Crystal, Symmetry, Functional, Remark, Result, observed
orthorhombic barium disilicate, #62, DFT-PBEsol, -, ΔEf -2.99 eV per atom, formation enthalpy -609 kcal/mol (298 K)
Heusler Mn2VAl, -, BLYP, -, magnetization M 0.50 μB/atom, saturation moment per atom 0.455 μB (L2_1)
monoclinic Ba2GaSe4, #14, B3LYP, -, computed band gap 2.41 eV, band gap 1.63 eV (UV/vis/NIR diffuse reflectance)
dimorphite (tetraarsenic trisulfide), -, HSEsol, -, cell parameter a 9.130 Å; b lattice parameter 8.045 Å; lattice parameter c 10.369 Å, "a = 9.12, b = 7.99, c = 10.1 Å (diffraction, on the paper's own axes)"
half-Heusler HfPdSn, -, HSEsol, -, atomic volume 20.5 Å³ per atom, volume 20.83 Å³/atom (diffraction)
Re2Al, I4/mmm, B3LYP, -, cell parameter a 3.019 Å; lattice parameter c 9.572 Å, "a = 2.98, c = 9.58 Å (powder)"
siderite (ferrous carbonate), -, "PET-OMATPES (a learned potential that was trained on r2SCAN), at its own relaxed structure and not DFT's", -, atomic volume 9.6 Å³ per atom, volume 9.77 Å³/atom (diffraction)
orthorhombic indium(I) iodide, #63, optB88-vdW, -, cell parameter a 4.810 Å; b lattice parameter 12.916 Å; lattice parameter c 4.892 Å, "a = 4.763, b = 12.781, c = 4.909 Å (diffraction, on the paper's own axes)"
zinc-blende GaP, F-43m, DFT-PBE, -, TO phonon wavenumber at the Brillouin zone centre 345 cm^-1, zone-centre TO phonon 367 cm⁻¹ (300 K)
CoBr2, P-3m1, vdW-DF2, -, computed band gap 0.59 eV, "CoBr2 (P-3m1): band gap 3.0 eV (film, 1 layer, scanning tunnelling spectroscopy)"
orthorhombic sodium nitrite, #44, r2SCAN0, the highest of several in any direction, LO phonon frequency at Γ 1505 cm^-1, -
spinel ZnCr2Se4, -, MS2, -, ΔEf -0.77 eV per atom, -